First-principles data

According to HSE06, LaBi2O4Se (space group No. 123) has a computed band gap of 0.0 eV.
According to r²SCAN+rVV10, Hf2Te3 (space group P21/m) has a lightness in the CIE L*a*b* color space of 65, a color coordinate a* of 2, a CIE b* of -4 and a chroma in the CIE L*a*b* colour space of 4.
At the r2SCAN level, GaV4Te4Se4 (space group No. 216) shows a N_V (300 K) of 1.9e+20 cm⁻³, an E(VB) − E(VB−1) in the spin channel of the valence-band maximum of 0.82 eV and an energy offset to the valence-band maximum of the other spin channel of 0.59 eV.
According to r²SCAN+rVV10 shifted to the HSE06 gap, Tl2CaCeSe4 (space group No. 10) has a computed absorption edge offset above E_g of 0.86 eV, a direct absorption onset at α = 10 μm⁻¹ of 2.16 eV, a direct optical absorption coefficient α at λ = 589 nm of 7.9 per μm and a η_max of an ideal 0.5 μm thick solar cell (direct transitions only) of 11.9 %.
According to r2SCAN, SrY2RhO6 (space group No. 14) has a second-order elastic constant C46 of 4.1 GPa.
According to r2SCAN, Hf2Zn3In (space group No. 69) has a Re ε_r at 633 nm wavelength of 2.9 and a dielectric loss factor ε″ at 633 nm wavelength of 18.
At the r2SCAN level, MoMnIrSi (space group No. 216) shows a bulk modulus B of 238 GPa.
According to r²SCAN+rVV10, Na6SnCl8 (space group No. 225) has an E_hull of 28 meV/atom, a cohesive energy (E_coh) of 3.32 eV/atom, a ρ of 2.54 g/cc and a ΔE_f with SOC of -1.933 eV/atom.
According to HSE06, RbBe2AsH2 (space group Cmcm) has a computed band gap of 3.1 eV.
At the r2SCAN level, Rb2LiCoH6 (space group No. 164) shows an electric field gradient V_zz at Rb of 5.12 ×10²¹ V/m², an asymmetry parameter of the electric field gradient at Rb of 0.00, a magnitude of e²qQ/h at the Rb site of 16.5 MHz, a highest Rb NQR frequency of 8.26 MHz, an electric field gradient V_zz at Li of -0.34 ×10²¹ V/m² and an asymmetry parameter of the electric field gradient at Li of 0.00.
At the r2SCAN level, SnTeO4 (space group No. 30) shows an average net Bader charge per Sn atom of 2.57 e, an average net Bader charge per Te atom of 2.47 e and an average net Bader charge per O atom of -1.26 e.
At the r2SCAN level, Sc2Ag2Al (space group No. 65) shows a ρλ figure of merit along the worst transport axis of 21.5 ×10⁻¹⁶ Ω m² and a transport spin polarization P_t of -2 %.
According to r2SCAN, ZnSn3(P2O7)2 (space group No. 14) has an E_f of -2.0 eV/atom.
At the r2SCAN level, La2MgAg4Ga3 (space group P-4m2) shows a reflectance at a wavelength of 450 nm of 45 %, a reflectance at a wavelength of 550 nm of 54 %, a reflectance at a wavelength of 633 nm of 56 % and a reflectance at a wavelength of 650 nm of 56 %.
According to HSE06, GeAs (germanium arsenide) (space group No. 160) has a computed band gap of 0.2 eV. In the lab, GeAs (monoclinic layered, C2/m) shows a band gap of 0.8 eV (single crystal, 77 K, scanning tunnelling spectroscopy).
At the r2SCAN level, Mg6PtAu2 (space group Immm) shows a shear modulus μ of 16.1 GPa, a Young modulus of 44.4 GPa, a Poisson's ratio (μ) of 0.38, a ρ of 6.38 g/cc, a modulus of hydrostatic compression of 63.9 GPa and an A_U of 0.21.
According to r2SCAN, Ba2(O2)F6 (space group No. 2) has an O–O nearest-neighbor distance of 1.15 Å, a F–F nearest-neighbor distance of 1.95 Å, a nearest-neighbour O–F distance of 2.05 Å and a nearest-neighbour Ba–F distance of 2.60 Å.
According to r²SCAN+U, Na2CrCl4 (space group No. 14) has an E(VB) − E(VB−1) in the spin channel of the valence-band maximum of 0.00 eV.
At the HSE06 level, Cs2SrPbBr6 (space group No. 123) shows a computed band gap of 2.9 eV.
At the r²SCAN+SOC level, CdSe (cadmium selenide) (space group No. 176) shows a split-off energy Δ_so of 0.32 eV, an energy separation of the spin-split valence bands of 0.00 meV, a valence-band spin-splitting strength α_v of 0.00 eV Å, a conduction band spin-splitting energy of 0.00 meV and a SOC-induced spin-splitting parameter α (conduction band) of 0.00 eV Å.
According to r²SCAN+rVV10, LaAuBi (space group No. 194) has a ρλ figure of merit along the worst transport axis of 340 ×10⁻¹⁶ Ω m².
According to r2SCAN, AgGa5Se8 (space group No. 5) has an energy separation between the two highest valence bands of 0.08 eV.
According to r2SCAN, LaPt4Bi (space group F-43m) has an average volume of lanthanum atoms by Bader partitioning of 18.9 Å^3, an average volume of platinum atoms by Bader partitioning of 19.1 Å^3 and an average volume of bismuth atoms by Bader partitioning of 22.0 Å^3.
According to r2SCAN, Pb2ZrTiO6 (space group R3m) has a magnitude of e²qQ/h at the Ti site of 10.6 MHz and a highest Ti NQR frequency of 2.28 MHz.